Calculated properties

TiNbIr2 intermetallic in #123, (102) facet by the study of adsorption in HSE06+D4 (starting from r2SCAN's structures) → adsorption energy of H by HSE06+D4 -1.05 eV
β-ditantalum nitride by r2SCAN+rVV10 → formation energy -1.09 eV per atom; vs lab value: formation enthalpy = -270.7 kJ/mol (298.15 K, combustion bomb calorimetry)
RhSbTe (201) surface in #198 by r2SCAN+rVV10 → surface energy 1.34 J/m²
Ag4Ta7VF48 in P1, (101) surface by r2SCAN+D4 → surface energy 0.19 J/m²